At the DFT (r2SCAN) level, rhombohedral K<sub>2</sub>LuInSe<sub>4</sub> (R-3m) shows a calculated energy gap of 1.93 eV.
According to hybrid DFT (HSE06), rhombohedral In<sub>2</sub>TeSe<sub>2</sub> (R3m) has a calculated energy gap of 1.58 eV.
At the hybrid DFT (HSE06) level, zircon-type scandium vanadate shows a calculated energy gap of 4.17 eV. In the lab, it shows an optical gap of 3.49 eV (77 K, lowest band of the luminescence excitation spectrum).
At the DD-r2SCANH with spin-orbit coupling level, orthorhombic SrBiS<sub>2</sub>Br (Pnma) shows a calculated energy gap of 2.54 eV.
At the hybrid DFT (HSE06) level, orthorhombic K<sub>3</sub>PdCl<sub>5</sub> (Pnma) shows a calculated energy gap of 3.26 eV.
According to hybrid DFT (HSE06), orthorhombic Rb<sub>2</sub>Ni<sub>3</sub>S<sub>4</sub> (Fmmm) has a calculated energy gap of 2.25 eV.
At the hybrid DFT (HSE06) level, rhombohedral sodium bismuth titanate (NaBiTi<sub>2</sub>O<sub>6</sub>) (R3) shows a calculated energy gap of 4.05 eV. Experiment gives NaBiTi2O6 (alloy, R3c) a band gap of 3.26 eV (diffuse reflectance).
At the hybrid DFT (HSE06) level, tetragonal Cs<sub>3</sub>CdH<sub>5</sub> (I4/mcm) shows a calculated energy gap of 3.56 eV.